Computed values

| crystal | symmetry | system | theory | remark | result | experiment |
|---|---|---|---|---|---|---|
| Li4TaBiNb2O12 | R3 | uniaxially strained by -1.5% along [0001] | DFT (PBEsol) | - | volume 11 Å^3/atom | - |
| ordered Sc0.5Ga0.5N | R-3m | - | PBE0 | - | calculated lowest direct band-gap energy E_dir 3.155 eV | - |
| EuCrC3 | Pmma | - | PBE+U | - | lattice parameter a 5.479 Å; length of lattice vector b 4.893 Å; lattice parameter c 5.635 Å | - |
| Mo2Co2NiSi4 | P3m1 | -3% biaxial strain in the (0001) plane | PET-MAD-S 1.6 (machine-learned potential) | - | E_strain 29.00 meV/atom; mean in-plane stress σ_∥ (positive = tensile) -11.59 GPa | - |
| PbMgZnN2 | P2/c | - | DFT (PBE) | - | volume 15 Å^3/atom | - |
| TbSc2NiC4 | C2/m | - | DFT (PBE) | - | lattice parameter a 12.77 Å; length of lattice vector b 4.442 Å; lattice parameter c 7.104 Å; lattice parameter β (conventional cell) 106.0 degrees | - |
| anatase-type ZrO2 | I41/amd | - | RPBE | doubtful: it includes the strain energy of another functional's geometry | total energy relative to the CaF₂-type structure -116.0 meV/atom | - |
| WO3 | Pm-3m | -3% biaxial strain in the (110) plane, other dimensions held | PET-OMAD-S (machine-learned potential) | - | lowest optical phonon frequency at Γ (imaginary shown as negative) -197.9 cm^-1 | - |
| Sn5S3Se7 | Cm | - | PET-OMat-S+D3(BJ) (machine-learned potential) | - | bulk elastic modulus 35 GPa | - |
| La3FeAl2O9 | P4/mmm | 8 GPa | DFT-LDA | doubtful: the k-mesh, or the interpolation on it, may be too coarse | largest single-site spin moment (m_max) 2.279 μ_B | - |
| L12 AuCu3 | Pm-3m | - | r2SCAN meta-GGA | - | volume 13 Å^3/atom | volume = 13.08 Å³/atom (diffraction) |
| BiTe | R-3m | - | DFT (PBE) | - | DOS near E_F (about ±0.2 eV) 0.678 states/eV per atom | - |
| Ga3Al2P5 | R3m | on the lattice of Ga3Al2As5 | DFT (PBEsol) | - | calculated band gap E_g 1.2 eV | - |
| ordered W0.5Mo0.5SSe | P3m1 | 2 GPa | PBE+D3(BJ) | - | lattice parameter a 3.193 Å; lattice parameter c 24.34 Å; mass density 7.754 g/cm3; average nearest-neighbor distance ⟨d_NN⟩ 2.451 Å; shortest W–X distance (X in the first shell) 2.405 Å; largest W–ligand distance in the first coordination shell 2.525 Å | - |
| ordered HgS0.5Se0.5 | R3m | using the Cd2SSe cell parameters | Stillinger-Weber (force field) | - | lowest optical phonon frequency at Γ (imaginary shown as negative) 49.93 cm^-1 | - |
| Se | Pm-3m | - | vdW-DF-cx | - | volume 23 Å^3/atom | Se (P21/c): volume = 30.13 Å³/atom (diffraction) |
| La2LuScO6 | P-6m2 | using the Y2LuScO6 cell parameters | HSE06 hybrid DFT | - | calculated lowest direct band-gap energy E_dir 5.184 eV | - |
| PdPtGeSi | Pm | - | DFT (PBEsol) | - | density of states at the Fermi energy 0.270 states/eV per atom | - |
| SbVO4 | Cmmm | - | DFT (PBEsol) | doubtful | largest single-site spin moment (m_max) 1.351 μ_B | - |
| ordered InP0.5As0.5 | P3m1 | uniaxially strained by -1.5% along [0001] | PET-OMat-S (machine-learned potential) | without LO-TO splitting | top zone-centre optical mode 292 cm^-1 | - |
| ordered CdSnS1.5Te0.5 | Pmmm | 3 GPa | DFT (PBE) | - | volume 24 Å^3/atom | - |
| WTaAg2 | Imm2 | 3 GPa | DFT (PBEsol) | - | largest Ag–ligand distance in the first coordination shell 3.326 Å; change in cell volume -1.743 % | - |
| Ni2Si | Fm-3m | - | DFT-LDA | - | volume 12 Å^3/atom | Ni2Si (P63/mmc): volume = 10.51 Å³/atom (diffraction) |
| In3ScO6 | R3 | - | DFT (PBE) | - | E_form -2.1 eV atom⁻¹ | - |
| ordered AlP0.8As0.2 | I-4 | - | r2SCAN meta-GGA | - | lowest optical phonon frequency at Γ (imaginary shown as negative) 148.5 cm^-1; average high-frequency dielectric constant 7.503; mean long-wavelength refractive index 2.739 | - |
| Pt | Fm-3m | - | r2SCAN meta-GGA | - | density of states at the Fermi energy 1.927 states/eV per atom; ⟨v_F⟩ 4.073 10⁵ m/s; shear modulus (VRH average) 55.19 GPa; Young's modulus E in the Hill approximation 155.1 GPa; elastic constant C11 332.9 GPa; elastic constant C12 242.6 GPa | shear modulus = 60.9 GPa (annealed), Young's modulus = 165 GPa (fcc, 298 K, annealed), C11 = 347 GPa (cubic, single crystal, 298 K), C12 = 250.7 GPa (single crystal, 300 K) |
| Na3CuVO4 | Cmcm | - | r2SCAN meta-GGA | - | largest single-site spin moment (m_max) 0.550 μ_B | - |
| ordered In0.5Al0.25Ga0.25P0.75As0.25 | Pmm2 | - | HSE06@PBE | - | calculated lowest direct band-gap energy E_dir 1.536 eV | - |
| FeCo3 | Pmm2 | +0.5% biaxial strain in the (001) plane | rev-vdW-DF2 | - | net spin moment 1.8 μB per atom | - |
| ordered Hf0.5Zr0.5Ge0.5Si0.5O4 | I-4 | uniaxially strained by -1.6% along [001] | DFT (PBE) | doubtful: the k-points may have missed a band edge, or a crossing of bands | calculated band gap E_g 4.1 eV | - |
| HfZrN2 | P-6m2 | +3% biaxial strain in the (11-20) plane | DFT (PBEsol) | doubtful | ⟨v_F⟩ 4.667 10⁵ m/s | - |
| ordered PdNi3Ge0.5Si3.5 | Pm | - | DFT (PBEsol) | - | DOS near E_F (about ±0.4 eV) 0.288 states/eV per atom | - |